First-principles data

AlGa3N4 (Cm), Cm order with 42% unlike pairs by PBEsol → volume 11.1 Å³ per atom
RhPd2Ni (Pmm2) by PET-OMat-S (machine-learned potential) → volume 14.0 Å³ per atom
calcium zinc oxide (Ca2Zn3O5) (Immm), at 4 GPa by PBEsol → volume 11.4 Å³ per atom
hexagonal-diamond germanium (P6_3/mmc), +3.6% biaxial strain in the (0001) plane by Tersoff (force field) → volume 24.0 Å³ per atom [experimental value: unstrained Ge (Fd-3m): volume 22.64 Å³/atom (298 K, diffraction)]
PbCdSSe (Pmm2) by PET-OMat-S (machine-learned potential) → volume 33.0 Å³ per atom
ordered W0.25Mo0.75Te2 (Imm2), +1% biaxial strain in the (010) plane by rev-vdW-DF2 → volume 25.8 Å³ per atom
spinel tricobalt tetrasulfide by PBE → volume 14.3 Å³ per atom [experimental value: volume 14.91 Å³/atom (diffraction)]
SnSi2Ge3 (Imm2), +1.2% biaxial strain in the (001) plane by MACE-MPA-0 (machine-learned potential) → volume 24.1 Å³ per atom
HfWO5 (Pm) by PET-OMat-S (machine-learned potential) → volume 14.3 Å³ per atom
bcc tungsten by PBE → volume 16.1 Å³ per atom [experimental value: volume 15.85 Å³/atom (298 K, diffraction)]
tin silicide (SnSi11) (C222) by GFN1-xTB (tight binding) → volume 17.2 Å³ per atom
PdCdSi (Fmmm), at 3 GPa by PET-MAD-S 1.6 (machine-learned potential) → volume 16.6 Å³ per atom
ordered Hf0.5Zr0.25Ti0.25Se2 (P-42m) by SevenNet-l3i5 (machine-learned potential) → volume 23.7 Å³ per atom
ordered CuIn0.5Al0.5O2 (R-3m) by MACE-MPA-0 (machine-learned potential) → volume 12.3 Å³ per atom
RuGe (Pm-3m) by PBE → volume 14.0 Å³ per atom
Al2In4N4AsP (Cm), +2% uniaxial strain along [010] by PBEsol → volume 17.2 Å³ per atom